Simulation summary

At the GGA-PBEsol level, In3Al4AsBi6 [#160] (ε_[0001] = -0.8%, uniaxial) shows an atomic volume of 33.0 Å^3/atom.
According to GGA-PBEsol, hafnium chromium silicide (Hf2Cr3Si) [#194] has an atomic volume of 14.3 Å^3/atom.
At the GGA-PBEsol level, the Ti-Ta-Cu compound Ti3TaCu3 [#160] shows an atomic volume of 14.8 Å^3/atom.
At the r2SCAN meta-GGA level, cadmium mercury zinc selenide (CdHg2Zn2Se5) [#160] (R3m ordered phase, 12% dissimilar pairs) shows an atomic volume of 26.6 Å^3/atom.
According to r2SCAN meta-GGA, calcium niobium nitride (Ca2NbN3) [#15] (biaxial ε_∥ = -3%, (010) plane) has an atomic volume of 15.1 Å^3/atom.
At the OFR2 level, niobium zirconium bismuth phosphide (Nb3ZrBi2P2) [#156] shows an atomic volume of 19.9 Å^3/atom.
According to rev-vdW-DF2, SnO [Cmce] has an atomic volume of 18.0 Å^3/atom. As measured, SnO (P4/nmm) has a volume of 17.48 Å³/atom (diffraction).
According to GGA-PBEsol, AlB2-type chromium diboride has an atomic volume of 7.4 Å^3/atom. In experiments on CrB2 (P6/mmm), the volume is 7.82 Å³/atom (diffraction).
At the HSE06 hybrid DFT level, yttrium germanide (YGe3) [#63] (at 8 gigapascals) shows an atomic volume of 18.9 Å^3/atom.
At the GGA-PBEsol level, MgCdGe2As4 [C2] (C2 order) shows an atomic volume of 24.8 Å^3/atom.
At the BEEF-vdW level, the Co-Zn-Al compound Co4ZnAl3 [#123] shows an atomic volume of 11.7 Å^3/atom.
According to MACE-MPA-0 (machine-learned potential), the Pd-Ag-Sn compound Pd2AgSn [#123] has an atomic volume of 17.5 Å^3/atom.
According to HSE06 hybrid DFT, magnesium germanium phosphide (MgGeP2) [#122] (biaxial ε_∥ = +1%, (001) plane) has an atomic volume of 22.1 Å^3/atom.
According to GGA-PBEsol, zirconium manganese gallium silicide (ZrMn6GaSi5) [#187] has an atomic volume of 12.6 Å^3/atom.
According to GGA-PBEsol, SrBi2TiO6 [R3] has an atomic volume of 14.7 Å^3/atom.
According to PET-OMat-S (machine-learned potential), Mn5C2 [C2/c] has an atomic volume of 9.1 Å^3/atom. In the lab, it shows a volume of 9.66 Å³/atom (298 K, diffraction).